DFT results

Compound; Space group; System; Method; Remark; Result; measured
MoPt3Ni3; P6_3/m, #176; (0001) face, 10.7 Å thick; r²SCAN; -; density of states within about 0.2 eV of the Fermi energy 0.894 states/eV per atom; -
CsFeS2O8; P-3, #147; neutral vacancy on the sulfur sublattice (V_S), supercell of 36 atoms; PBEsol; "not the ground state; doubtful: two programs disagree under PBEsol"; net spin magnetic moment per cell 15 μ_B; -
Rh5Ge3; Pbam, #55; -; r²SCAN; -; "theoretical density 10.72 g/cc; mean NN distance 2.430 angstrom; lattice constant a 5.480 angstrom; lattice parameter b 10.49 angstrom; c-axis length 3.947 angstrom; average distance between Ge and its 6 nearest neighbours 2.488 angstrom"; density 11 g/cm³ (calculated from X-ray cell), a = 5.42, b = 10.32, c = 3.96 Å (cell quoted from ICSD 42776, on the paper's own axes)
TiIr3; P63/mmc; -; PET-MAD-S 1.6 (machine-learned potential); -; "single-crystal elastic constant C44 117.2 GPa; Poisson's ratio (Hill) 0.257; longitudinal wave speed cL in a polycrystal 5.051 km/s; aggregate shear-wave velocity VS 2.889 km/s; elastic Debye temperature θD 393.7 K"; -
GeAs2Te4; R-3m, #166; two-dimensional (2D) nanosheet, 1-layer-thick film; rVV10; -; cleaving energy 0.5 J m⁻²; -
PdNi5Te8; F-43m, #216; -; r²SCAN; -; formation enthalpy -0.3 eV/atom; -
YZrBi; I4/mmm, #139; (100) face, 8.5 Å thick; PBEsol; -; γ_surf 1.4 J m⁻²; -
K2Li3Br5; C2/m, #12; -; MACE-MPA-0 (machine-learned potential); -; volume per atom 29 Å3/atom; -
PbSn5Te6; C2/m, #12; (010) face, 20.1 Å thick; r²SCAN; -; "mean NN distance 3.066 angstrom; distance between the top and bottom atomic planes of the slab 18.23 angstrom; shortest nearest-neighbor distance 2.980 angstrom"; -
Cs3RbCd2Pb2; Pm, #6; antimony-for-lead substitution (Sb_Pb) (8-fold site), 1-in-8 replacement; r²SCAN; -; "lattice constant a 7.260 angstrom; lattice parameter b 6.817 angstrom; c-axis length 7.766 angstrom; ⟨d⟩ from the doped site to its 2 NNs 2.837 angstrom; change in average atomic volume -1.251 %"; -
Co2GaGe2; P-3m1, #164; neutral gallium self-interstitial (Ga_i), supercell of 30 atoms; r²SCAN; -; density of states within about 0.4 eV of the Fermi energy 0.351 states/eV per atom; -
AuSb2S2; P2_1/m, #11; -; r²SCAN+rVV10; -; formation enthalpy -0.2 eV/atom; -
Ta4Rh5In; P4/mmm; -; PBEsol; -; formation enthalpy -0.5 eV/atom; -
Cu2ZnSiS2Te2; Fmm2, #42; -; N12; -; formation enthalpy -0.3 eV/atom; -
aluminum nitride; Fm-3m, #225; zinc-for-aluminum substitution (Zn_Al), 1-in-16 replacement; HSE06; -; "calculated largest gap near EF 5.537 eV; calculated occupied-unoccupied gap 0.000 eV; largest atomic spin magnetic moment 0.061 μ_B"; undoped AlN (wurtzite, P63mc): band gap 6.2 eV (298 K)
Ba2Hf3O8; C2/m, #12; -; r²SCAN; -; calculated minimum direct band gap 4.788 eV; -
Pd2Ni3; R-3m; (10-11) surface, 9.0 Å film; EAM (force field); -; γ_surf 1.7 J m⁻²; -
Ti4Mo2Ge5; C2/c, #15; lead-for-germanium substitution (Pb_Ge) (next to 2 Ge, 4 Mo and 5 Ti), 1-in-20 replacement; HSE06; -; energy of substitution 2.2 eV; -
Ca3Mg2Ag; P4/mmm, #123; (110) face, 10.5 Å thick; r²SCAN+D3(BJ); -; density of states within about 0.2 eV of the Fermi energy 0.840 states/eV per atom; -
Cd4Zn3Te7; R3m; Tl substituting for Cd (site 1 of 4), 1 in 12; SOGGA; doubtful; "net spin magnetic moment per cell 0.334 μ_B; largest atomic spin magnetic moment 0.054 μ_B"; -
Ca4AuZn; P4/mmm; (101) surface, 10.5 Å film; optB88-vdW; doubtful: it includes the strain energy of another functional's geometry; γ_surf 0.9 J m⁻²; -
MgCuVO4; Cmcm, #63; -; GW (G0W0 from r²SCAN); -; "calculated largest gap near EF 2.885 eV; calculated occupied-unoccupied gap 2.885 eV"; -
Mn3FeNi12; Cmmm; neutral Ni vacancy (site 3 of 5), 32-atom cell, from the pure elements; r²SCAN; -; defect formation enthalpy ΔHf 2.1 eV; -
LaNbPO; P4/nmm, #129; -; SevenNet-l3i5 (machine-learned potential); -; "arithmetic mean of the Voigt and Reuss shear moduli 35.03 GPa; Hill-averaged Young's modulus 90.82 GPa; single-crystal elastic constant C11 134.2 GPa; single-crystal elastic constant C12 73.97 GPa; single-crystal elastic constant C13 40.60 GPa; single-crystal elastic constant C33 105.4 GPa"; -